Calculated properties

compound; symmetry; system; theory; computed smallest direct gap [eV]; experiment
InAlPAs; P3m1; -0.5% biaxial strain in the (0001) plane; GW (G₀W₀@PBE); 1.965; -
Ba4RbSb3O; I4/mcm; +2% biaxial strain in the (001) plane, other dimensions held; DFT-PBE; 1.070; -
Al3SbAs2; I-4m2; -; HSE06@PBE; 1.871; -
SnSi2O6; C222; -; mBJ; 5.325; -
Al2O3; P-4m2; -; HSEsol; 1.749; Al2O3 (R-3c): band gap = 9.0 eV
Sn3S5Se; P3m1; -0.75% biaxial strain in the (0001) plane; DFT (LDA); 1.198; -
Hf3Zr2S3Se7; P3m1; +0.75% biaxial strain in the (0001) plane; HSE06@PBE; 1.984; -
SnTiSr2O6; Fm-3m; -; DFT-r2SCAN; 3.481; -
SnKCsCl6; F-43m; -1.6% uniaxial strain along [001]; DFT-PBE; 2.455; -
1T-hafnium disulphide; P-3m1; -; DFT-HSE06; 2.701; -
Janus SnSSe; P3m1; -; GW (G₀W₀@PBE); 1.856; -
ScGe2SbS5; P3m1; -; GLLB-SC; 1.321; -
rock salt barium monotelluride; Fm-3m; +2.4% uniaxial strain along [001]; DFT-HSE06; 2.552; -
HfGe2SiO8; Pmmm; -; DFT-HSE06; 3.125; -
LaYNb2O8; C2; +4.5% biaxial strain in the (010) plane; WC; 3.468; -
SnK2CSiO7; P2_1/m; -; DFT-PBE; 3.330; -
TaBiPb2O6; Pmm2; -; DFT-HSE06; 2.584; -
W3Se5S; -; 2D form, +0.5% biaxial strain in its plane; HSE06@PBE; 2.203; -
β-quartz germanium oxide; -; -; HSE03; 5.081; GeO2 (rutile, P42/mnm): band gap = 4.68 eV
ZrAl2ZnN4; Pm; -; WC; 2.470; -
AlGa2ScO6; R3; -; DFT-r2SCAN; 4.964; -
Ga4InN5; R3m; +3% shear strain between [11-20] and [1-100]; optB88-vdW; 0.537; Ga4InN5 (alloy, P63mc): band gap = 2.58 eV (film, 51 nm, band-edge photoluminescence peak)
CaSrAsBr; P4/mmm; -; DFT-HSE06; 0.406; -
GaIn3P4; P-43m; -; SCAN; 1.129; In0.75Ga0.25P (P63mc): band gap = 1.6 eV (nanostructure, 10 K, photoluminescence assigned to band-to-band emission)